monoclinic Be1 Cl4 Cs1 Li1 in P2_1/m by r2SCAN+SOC -> spin-orbit-induced spin splitting in the valence band 0.00 meV, linear-in-k valence-band spin-splitting parameter 0.00 eV Å, magnitude of the conduction-band spin splitting 0.00 meV, spin-splitting coefficient α_CB 0.00 eV Å
CrMnPt6 in P-6m2 by r2SCAN -> magnitude of the Cr spin magnetic moment with spin-orbit coupling 3.16 μ_B, magnitude of the Mn spin magnetic moment with spin-orbit coupling 4.08 μ_B
orthorhombic Co1 P2 Ta1 in Pnma by r2SCAN -> bare conduction-electron plasma energy E_p 3.29 eV, smallest principal value of unscreened ħω_p 2.32 eV, lowest plasmon energy ħω_pl 21.89 eV, opaque-surface solar absorptance α_sol 50 %, luminous transmittance of a 10 nm thick film 25 %, hyperbolic window width 0.00 eV
HfPt9Al2 in P4/mmm by r2SCAN -> ρλ product along the least favorable axis 18.6 ×10⁻¹⁶ Ω m²
LaNiGaN in P4/nmm by r2SCAN -> bare conduction-electron plasma energy E_p 3.83 eV, smallest principal value of unscreened ħω_p 3.19 eV, lowest plasmon energy ħω_pl 11.14 eV, opaque-surface solar absorptance α_sol 58 %, luminous transmittance of a 10 nm thick film 45 %, hyperbolic window width 0.00 eV
orthorhombic Sb1 Sn1 in Cmcm by r2SCAN+rVV10 -> volume 29.8 Å³ per atom; vs observed: Sb1 Sn1 (Fm-3m): volume 28.79 Å³/atom (diffraction)
rhombohedral Al1 C1 V2 in R3m by r2SCAN -> average atomic basin volume of vanadium from Bader analysis 10.3 Å³, average atomic basin volume of aluminum from Bader analysis 16.5 Å³, average atomic basin volume of carbon from Bader analysis 10.3 Å³
monoclinic F7 In3 Np1 in Cm by r2SCAN -> magnitude of the Np spin magnetic moment with spin-orbit coupling 2.42 μ_B, total spin magnetic moment with spin-orbit coupling 2.87 μB per formula unit
monoclinic H2 Rb2 Te1 in C2/c by r2SCAN+rVV10 -> formation energy -0.74 eV per atom
orthorhombic Be1 N2 Th1 in Cmcm by r2SCAN shifted to the HSE06 gap -> calculated E_onset − E_g 1.90 eV, photon energy at which the direct absorption coefficient reaches 10 μm⁻¹ 3.65 eV, linear absorption coefficient (direct transitions, 589 nm) 0.15 per μm, η_max of an ideal 0.5 μm thick solar cell (direct transitions only) 2.2 %
tetragonal Co1 Fe1 Ir6 in P4/mmm by r2SCAN -> average atomic basin volume of iron from Bader analysis 8.9 Å³, average atomic basin volume of cobalt from Bader analysis 9.2 Å³, average atomic basin volume of iridium from Bader analysis 15.2 Å³
monoclinic Cr1 Ni6 V2 in C2/m by r2SCAN -> volume 11.2 Å³ per atom
LaSc2NiRh2Sn3 in Amm2 by r2SCAN -> DOS at the Fermi level 0.45 per eV per atom
Cs2KAsO4 in P21/m by r2SCAN+SOC -> r2SCAN gap with SOC 4.44 eV
La2Cu3Si5 in Ibam by r2SCAN -> lightness in the CIE L*a*b* color space 80, redness (a*) 0.00, b* value 2, chroma C* 2
scheelite-type LiBiMo2O8 in I-4 by r2SCAN shifted to the HSE06 gap+SOC -> static index of refraction (electronic only) 2.31, electronic dielectric constant 5.36, refractive index at a wavelength of 589 nm 2.42, birefringence in the long-wavelength limit 0.102, 589 nm birefringence 0.128, ν_d 16